Calculated properties

At the r2SCAN meta-GGA level, HfPd4Al3 (R-3m) (-3% biaxial strain in the (0001) plane, other dimensions held) shows a mean nearest-neighbour (NN) spacing of 2.587 Å, a shortest Hf–X distance (X in the first shell) of 2.699 Å and a longest Hf bond length in the first coordination shell of 2.771 Å.
According to DFT (PBEsol), C1 Cl1 La1 N2 (P2₁/m) (remark: without LO-TO splitting) has a highest optical phonon frequency at Γ of 2068 cm^-1.
At the BLYP level, intermetallic LaRu₂Ga (Cmcm) (at the lattice parameters of LaRu₂Si) shows a DOS within ~0.2 eV of EF of 0.700 states/eV per atom.
According to HISS, trinickel silicide (Fm-3m) has a volume of 10.3 Å³ per atom.
According to HSE06+D3, S4 Sn1 Te1 (P-1) (P-1 atomic arrangement with 58% mixed pairs) has a calculated density of 4.234 g/cm^3, a mean nearest-neighbour (NN) spacing of 2.550 Å, a cell parameter a of 8.335 Å, a lattice parameter b of 8.389 Å and a c lattice constant of 9.866 Å.
According to HISS, intermetallic Mn₃Pt₅ (P2/m) has a calculated electronic band gap of 0.00 eV.
At the PET-OMat-S (machine-learned potential) level, the mercury magnesium telluride Hg₅Mg₂Te₇ (R-3m) shows a minimum optical phonon frequency ω_min at the Γ point (imaginary modes negative) of -56.91 cm^-1.
According to DFT (PBEsol), SiO2 (Ama2) (at 16 GPa) has a me* of 0.48 mₑ. When SiO2 (amorphous) is measured, the electron mass is 0.5 m_e (film, tunnelling effective mass, thermally grown thin oxide, Fowler-Nordheim tunnelling).
At the HSE06+D3 level, C₄H₆N₆O₃ (C2/c) (pressure: 4 GPa) shows a volume of 8.1 Å³ per atom. In experiments on C4H6N6O3 (C2/c) at ambient pressure, the volume is 9.76 Å³/atom (100 K, diffraction).
According to DFT (PBEsol), the copper indium germanide Cu₉In₂Ge (P4/mmm) has a volume of 13.1 Å³ per atom.
At the MS2 level, the ruthenium germanide RuGe (P6₃/mmc) (starting prototype: NiAs) (remark: doubtful) shows an average band velocity magnitude at EF of 2.092 10⁵ m/s.
At the r2SCAN meta-GGA level, the vanadium gallium oxide VGaO₃ (R3c) (at the lattice parameters of AlGaO₃) shows a highest spin magnetic moment among all atomic sites of 1.856 μ_B.
At the r2SCAN meta-GGA level, the rubidium molybdenum sulfide Rb₄MoS₄ (P-43m) ([110]–[001] shear strain: +2.4%) (remark: doubtful) shows a me* of 1.28 mₑ.
According to SCAN, the magnesium mercury manganese telluride Mg₂HgMnTe₄ (P3m1) (remark: not the ground state) has a highest spin magnetic moment among all atomic sites of 4.351 μ_B.
According to r2SCAN meta-GGA, As1 P3 Sn4 (Pm-3m) has a minimum optical phonon frequency ω_min at the Γ point (imaginary modes negative) of 53.15 cm^-1.
At the WC level, SrRuO3 (P63mc) (at 15 GPa) shows a DOS within ~0.2 eV of EF of 0.672 states/eV per atom.